Computed values

(001)-oriented BaLa₂HfO₆ surface (#14), 4.4 Å film
functional: DFT-PBEsol
calculated direct gap Eg,dir: 2.104 eV

(010)-oriented alpha-divanadium pentoxide surface (#59), 5.8 Å film
functional: DFT-PBEsol
calculated direct gap Eg,dir: 1.905 eV
measured: bulk V2O5 (Pmmn): smallest direct gap 2.3 eV (powder, diffuse reflectance)

(001)-oriented ordered Hf₀.₅Ti₀.₅O₂ surface (#4), 10.1 Å film
functional: DFT-PBE
calculated direct gap Eg,dir: 2.657 eV

(110)-oriented ordered Sc₀.₅In₀.₅N surface (#123), 4.5 Å film
functional: DFT-PBE
calculated direct gap Eg,dir: 0.662 eV

BiSb₃Te₆ (#6), free-standing 2D crystal, 1 layer
functional: HSE06+D3(BJ)
calculated direct gap Eg,dir: 1.257 eV
measured: bulk BiSb3Te6 (alloy, R-3m): band gap 0.17 eV (FTIR absorption edge)

ecandrewsite (zinc metatitanate), (0001) surface plane, 13.8 Å film
functional: DFT-PBEsol
calculated direct gap Eg,dir: 3.144 eV
measured: bulk ZnTiO3 (R-3): band gap 3.1 eV

ordered In₀.₅Ga₀.₅Se (#160), free-standing 2D crystal, 1 layer
functional: r2SCAN+D3(BJ)
calculated direct gap Eg,dir: 2.097 eV

InGaAlN₃ (#8)
functional: PBE+D3(BJ)
calculated direct gap Eg,dir: 1.304 eV

(100)-oriented HfNF surface (#31), 5.0 Å film
functional: HSEsol
calculated direct gap Eg,dir: 3.215 eV

AlN (aluminium nitride) (#216), (110) surface plane, 9.3 Å film
functional: HSE06@PBE
calculated direct gap Eg,dir: 4.206 eV
measured: AlN (F-43m): smallest direct gap 5.93 eV (film, spectroscopic ellipsometry)

ZrSn3Se8 (P-3m1), sheet, 2 layers
functional: DFT-HSE06
calculated direct gap Eg,dir: 0.929 eV

Ge2SSe (Pmc21)
functional: rev-vdW-DF2
calculated direct gap Eg,dir: 1.106 eV
measured: Ge2SSe (alloy, Pnma): smallest direct gap 1.38 eV (polarised absorption and photoreflectance)

C (carbon) (#148), (10-11) surface plane, 13.4 Å film, hydrogen-capped
functional: HSE06@PBE
calculated direct gap Eg,dir: 4.959 eV
measured: bulk C (Fd-3m): smallest direct gap 7.3 eV (ultraviolet reflectance with Kramers-Kronig analysis)

(11-20)-oriented ordered Mg₀.₅Zn₀.₅O surface (#156), 9.9 Å film
functional: DFT-r2SCAN
calculated direct gap Eg,dir: 2.600 eV
measured: Mg0.5Zn0.5O (alloy, P63mc): band gap 4.5 eV (film)

Cs2SnCl6 (Fm-3m), (111) surface, 11.5 Å film
functional: HSEsol
calculated direct gap Eg,dir: 4.064 eV
measured: bulk Cs2SnCl6 (cubic vacancy-ordered perovskite, Fm-3m): optical gap 4.4 eV (powder, optical absorption)

diamond-cubic Ge (Fd-3m)
functional: HSE03
remark: doubtful: the result may owe much to the strain of another method's geometry
calculated direct gap Eg,dir: 0.174 eV

(11-20)-oriented MgS₂ surface (#166), 5.9 Å film
functional: DFT-HSE06
calculated direct gap Eg,dir: 2.456 eV

GaAl₂As₃ (#156)
functional: SCAN
calculated direct gap Eg,dir: 1.467 eV

(11-20)-oriented Ga₂NAs surface (#156), 9.0 Å film
functional: DFT-PBEsol
calculated direct gap Eg,dir: 0.243 eV

corundum-type gallium sesquioxide
functional: DFT (LDA)
calculated direct gap Eg,dir: 2.877 eV
measured: smallest direct gap 5.32 eV (corundum)

InGa2As3 (Imm2), (010) surface, 18.7 Å film
functional: HSE03
calculated direct gap Eg,dir: 1.133 eV

ordered Cd₀.₅Zn₀.₅S, thin (11-20)-oriented layer, about 8 Å thick (on the ordered crystal's own axes), with O for the outermost S
functional: HSE06@PBE
calculated direct gap Eg,dir: 2.963 eV

rock-salt silver monochloride
functional: DFT-PBEsol
calculated direct gap Eg,dir: 2.764 eV
measured: smallest direct gap 5.1 eV (roughly, at an unstated temperature, from the absorption edge)

(10-10)-oriented Na₂ThF₆ surface (#189), 10.4 Å film
functional: DFT-HSE06
calculated direct gap Eg,dir: 8.652 eV

Si3C2Ge (Imm2), (100) surface, 9.4 Å film
functional: DFT-PBE
calculated direct gap Eg,dir: 0.564 eV

(110)-oriented ordered PbS₀.₈Te₀.₂ surface (#87), 6.7 Å film
functional: HSE06@PBE
calculated direct gap Eg,dir: 1.298 eV

3R-LaCuO₂
functional: DFT-HSE06
calculated direct gap Eg,dir: 4.207 eV

ordered InTe₀.₅Se₀.₅ (#8)
functional: PBE+D3(BJ)
calculated direct gap Eg,dir: 0.200 eV

TiGeO4 (Cmmm), (100) surface, 9.6 Å film
functional: DFT-HSE06
calculated direct gap Eg,dir: 2.672 eV

(100)-oriented Li₃Cl₂I surface (#139), 7.8 Å film
functional: DFT (LDA)
calculated direct gap Eg,dir: 3.110 eV

(11-20)-oriented ordered Ga₀.₅Al₀.₅N surface (#166), 8.8 Å film
functional: DFT (LDA)
calculated direct gap Eg,dir: 0.467 eV

AlOCl (aluminum chloride oxide) (#59), free-standing 2D crystal, 2 layers
functional: DFT-r2SCAN
calculated direct gap Eg,dir: 7.105 eV